crystal & symmetry & experimental value & functional & atomic volume [Å³ per atom] \\
\hline
GaSm$_{7}$Cs$_{8}$Ge$_{8}$Se$_{32}$ & P1, #1 & - & HSEsol & 31 \\
NiSb$_{2}$ & Pnnm, #58 & volume 20.95 Å³/atom (diffraction) & r2SCAN meta-GGA & 21 \\